First-principles data

compound	symmetry	system	method	remark	result	experiment
Hg2ZnTe3	C2	-	SevenNet-0+D3(BJ) (machine-learned potential)	doubtful: it relaxed to a cell whose proportions differ from the given one's by over 8%	V/N 29.0 Å^3/atom	-
NaKH2O2	Pm	-	GGA-PBEsol	doubtful	hole effective mass (harmonic mean over directions) 1.617 m_0	-
osmium diselenide (OsSe2)	Pnnm	-	GGA-PBEsol	doubtful	hole effective mass (harmonic mean over directions) 0.606 m_0	-
TaNbAsP	P3m1	-	SCAN	-	near-Fermi-level density of states (DOS, window half-width ≈ 0.2 eV) 0.178 states/eV per atom	-
CsWN2F	P4/mmm	-	GGA-PBE	-	near-Fermi-level density of states (DOS, window half-width ≈ 0.2 eV) 0.396 states/eV per atom	-
TaNb3P4	Pmm2	-	MACE-MPA-0 (machine-learned potential)	-	compression modulus 206 GPa	-
C54 NbSi2	Fddd	-	GGA-PBE	-	computed bandgap energy 0.00 eV	NbSi2 (P6222): band gap 0 eV (a metal, no gap)
K3Cl2I	P-6m2	P = 6 GPa	GGA-PBEsol	-	electron effective mass m* 0.43 m_0	-
ZrTaSi2	Pmm2	-	GGA-PBEsol	-	near-Fermi-level density of states (DOS, window half-width ≈ 0.2 eV) 0.533 states/eV per atom; Fermi-surface average of vF 5.601 10⁵ m/s	-
Ba2GaSbO6	P4/mmm	-	LDA	-	G_VRH 108.9 GPa; VRH-averaged elastic modulus E 265.5 GPa; elastic stiffness coefficient c11 312.2 GPa; elastic stiffness coefficient c12 90.97 GPa; elastic stiffness coefficient c13 91.57 GPa; elastic stiffness coefficient c33 251.9 GPa	-
2H-SiC	P63mc	-0.75% biaxial strain in the (0001) plane	CHGNet 0.3.0 (machine-learned potential)	-	V/N 10.4 Å^3/atom	unstrained SiC (P63mc): volume 10.34 Å³/atom (diffraction)
CrMn2GaN	P4/mmm	-	r²SCAN	doubtful	net magnetic moment μ 0.65 μ_B/atom	-